Simulation summary

corundum-type titanium(III) oxide | HSE06 | calculated VBM–CBM gap 1.71 eV [observed: band gap = 0.1 eV]
CaMg2Bi2 (space group P-3m1), on the r2SCAN+rVV10 structure | G0W0@HSE06 | calculated VBM–CBM gap 1.47 eV
CoBr₂ (cobalt(II) bromide) (space group P3̄m1), geometry from r2SCAN+U with rVV10 dispersion | HISS | calculated VBM–CBM gap 4.47 eV [observed: CoBr2 (P-3m1): band gap = 3.0 eV (film, 1 layer, scanning tunnelling spectroscopy)]
B₄C (boron carbide) (space group Cm) | PBE+D3 | calculated VBM–CBM gap 2.88 eV [observed: B4C (R-3m): band gap = 2.09 eV (optical measurements)]